Calculated properties

DFT (r2SCAN) run on Ba4H4At3I in I4mm finished: minimum optical phonon frequency ω_min at the Γ point (imaginary modes negative) = 47.32 1/cm, direction-averaged optical dielectric constant = 4.470, direction-averaged n(0) = 2.114, linear birefringence (e-ray index minus o-ray index) = 0.003
hybrid DFT (HSE06) run on La₃In₂ in Immm, (010) in-plane biaxial strain of -2.4% finished: V/N = 31 Å³/atom
BEEF-vdW run on Hf₂SSe₂Te in P3m1 finished: bulk modulus B_0 = 19 GPa
PET-OMat-S (machine-learned potential) run on ScNiGa in P63/mmc (remark: without LO-TO splitting) finished: ω_max(Γ) = 274 1/cm
rVV10 run on HfSe₂I₂ in C2/m finished: m_e* = 0.62 m_0
DFT (PBEsol) run on HgBiAs in R3m, fixed HgSbAs cell finished: electronic DOS in a window of about ±0.2 eV centered on the Fermi energy = 0.352 states/eV per atom, average v_F = 7.947 10⁵ m/s
HISS run on BaSrCu₄ in Immm finished: calculated energy band gap = 0.0 eV
DFT (r2SCAN) run on Cd₄Se₃S in Amm2 finished: average bond length from Se to its 4 closest atoms = 2.654 Å
DFT (r2SCAN) run on SrAl₂Si₂O₈ (strontium aluminosilicate) in P3̄ (remark: without LO-TO splitting) finished: ω_max(Γ) = 1184 1/cm
r2SCAN+D4 run on CaF2 in Fm-3m finished: V/N = 13 Å³/atom; vs measured: volume 13.59 Å³/atom (diffraction)
PET-MAD-S 1.6 (machine-learned potential) run on MgCdSi₂As₄ in I4̄ (remark: without LO-TO splitting) finished: ω_max(Γ) = 384 1/cm
DFT (PBEsol) run on Ni₂B (dinickel boride) in I4/mcm, at p = 3 GPa finished: electronic DOS in a window of about ±0.2 eV centered on the Fermi energy = 0.600 states/eV per atom